Formula & Symmetry & Method & Energy of formation [eV/atom] & observed \\
\hline
copper iron sulfide & I-42d, tetragonal & rVV10 & -0.4 & formation enthalpy -193.6 kJ/mol (298.15 K) \\